{"compound": "Pt₃TeSSe₄", "system": "ultrathin sheet, +1.6% uniaxial strain along the shortest lattice vector, other dimensions fixed", "method": "SCAN", "remark": "doubtful", "electron affinity [eV]": 4.56}
{"compound": "ilmenite-type ZnTiO3", "space_group": "R-3", "method": "GGA-PBEsol", "lowest optical phonon at the zone centre (negative if imaginary) [cm⁻¹]": 138.5, "mean electronic relative permittivity": 5.900, "long-wavelength refractive index (mean over directions)": 2.429, "birefringence (extraordinary less ordinary index)": -0.239}
{"compound": "scandium zirconium hydride (ScZrH₄)", "space_group": "#166", "method": "WC", "theoretical band gap [eV]": 0.00}
{"compound": "InAlS3", "space_group": "R-3", "method": "WC", "formation energy [eV/atom]": -0.88}
{"compound": "CuAu-ordered GaInP₂", "system": "under uniaxial strain of +1.5% in the [110] direction", "method": "GGA-PBEsol", "lowest optical phonon at the zone centre (negative if imaginary) [cm⁻¹]": 79.40}
{"compound": "BiSbTe3", "space_group": "R3m", "system": "at 6 GPa", "method": "GGA-PBEsol", "change in volume [%]": -8.402}
{"compound": "cubic sodium selenoantimonate", "space_group": "#217", "system": "-2.4% (001) biaxial strain", "method": "GGA-PBE", "volume [Å³/atom]": 26.3, "expt.": "unstrained Na3SbSe4 (I-43m): volume 26.38 Å³/atom (diffraction)"}
{"compound": "CuPt-type GaInAs₂", "system": "+1% (0001) biaxial strain", "method": "r²SCAN", "energy relative to the unstrained cell [meV/atom]": 2.098, "mean in-plane stress, positive in tension [GPa]": 1.291}
{"compound": "indium aluminum magnesium oxide (InAlMgO₄)", "space_group": "#160", "system": "applied [11-20]–[0001] shear of +4.5%", "method": "DFT-LDA", "theoretical smallest direct gap [eV]": 2.558}
{"compound": "Zn₂NCl", "space_group": "#156", "method": "PBE+D3(BJ)", "remark": "without LO-TO splitting", "highest zone-center phonon frequency [cm-1]": 586}
{"compound": "Au₃Bi intermetallic", "space_group": "#59", "method": "LAK", "remark": "doubtful: it includes the strain energy of another functional's geometry", "formation energy [eV/atom]": 0.13}
{"compound": "PbZnSe2", "space_group": "R-3m", "system": "-2.4% biaxial strain in the (0001) plane", "method": "SevenNet-l3i5 (machine-learned potential)", "lowest optical phonon at the zone centre (negative if imaginary) [cm⁻¹]": -65.45}
{"compound": "potassium sodium titanium oxide (KNaTiO₃)", "space_group": "#15", "system": "under uniaxial strain of +1.5% in the [010] direction", "method": "GGA-PBE", "theoretical band gap [eV]": 3.71}
{"compound": "hafnium zirconium molybdenum silicide (HfZrMo₂Si₂)", "space_group": "#26", "method": "r²SCAN", "formation energy [eV/atom]": -0.75}
{"compound": "gallium aluminum indium antimonide (Ga₃Al₂InSb₆)", "space_group": "#8", "system": "under uniaxial strain of +1.6% in the [100] direction", "method": "GGA-PBEsol", "lattice constant a [Å]": 6.317, "lattice constant b [Å]": 16.67, "lattice constant c [Å]": 6.272, "density [g/cm³]": 6.510, "mean distance to the nearest neighbour [Å]": 2.836, "shortest distance from In to its first shell of neighbours [Å]": 2.993}
{"compound": "Ga2AlB3N6", "space_group": "P-6", "method": "r²SCAN+rVV10", "theoretical smallest direct gap [eV]": 3.119}